Simulation summary

Crystal & Symmetry & Functional & Remark & Bulk modulus in HSE06 [GPa] & Shear modulus in HSE06 [GPa] & Young's modulus in HSE06 [GPa] & experiment \\
\hline
LaLiO$_2$ & P2$_1$/c, monoclinic & HSE06 & - & 107 & 53 & 136 & - \\
FeSi4P4 & P1 & HSE06 & - & 118 & 101 & 235 & - \\
zircon-type ZrSiO$_4$ & - & HSE06 & - & 226 & 107 & 278 & bulk modulus 227.98 GPa (zircon, single crystal, 298 K, adiabatic, Hill average from single-crystal elastic constants, ultrasonic pulse), shear modulus 109 GPa (zircon, single crystal, 298 K, isotropic average, nonmetamict), Young's modulus 195 GPa (zircon, 298 K) \\
MnMgF$_6$ & R-3, rhombohedral & HSE06 & - & 26 & 35 & 72 & - \\
copper(I) tetracyanoborate & P-43m, cubic & HSE06 & - & 56 & 9 & 25 & - \\
AlLu$_3$O$_6$ & R-3, rhombohedral & HSE06 & - & 174 & 81 & 210 & - \\
AlSiCN & P3m1, trigonal & HSE06 & - & 220 & 156 & 378 & - \\
VMg$_2$O$_3$ & P-3m1, trigonal & HSE06 & - & 173 & 124 & 300 & - \\
HgAg$_2$SiTeSe$_3$ & Cm, monoclinic & HSE06 & - & 45 & 16 & 42 & - \\
AgInAl4Se8 & F-43m & HSE06 & - & 70 & 26 & 69 & - \\
W$_2$Na$_3$N$_5$ & I4$_1$, tetragonal & HSE06 & - & 42 & 14 & 38 & - \\
manganese bismuth telluride & R-3m, rhombohedral & HSE06+D3 & - & 45 & 26 & 66 & - \\
LiLa2RuO6 & P21/c & HSE06 & - & 105 & 59 & 149 & - \\
Ba3V2O8 & R-3m & HSE06 & - & 74 & 32 & 84 & - \\
CuHoS$_2$ & Pnma, orthorhombic & HSE06 & - & 75 & 33 & 86 & - \\
Zr3GeO8 & I-42m & HSE06 & - & 221 & 61 & 169 & - \\
thortveitite-type scandium disilicate & - & HSE06 & - & 174 & 80 & 207 & Young's modulus 229 GPa (beta (type C), ceramic, 300 K, nanoindentation) \\
kesterite ZnAg$_2$SiSe$_4$ & - & HSE06 & - & 54 & 18 & 49 & - \\
defect zinc blende Si$_3$P$_4$ & - & HSE06 & - & 79 & 64 & 150 & - \\
LaSb$_3$S$_6$ & P2$_1$/m, monoclinic & HSE06+D3 & relaxed again to a volume 10% smaller than its try's & 41 & 23 & 58 & - \\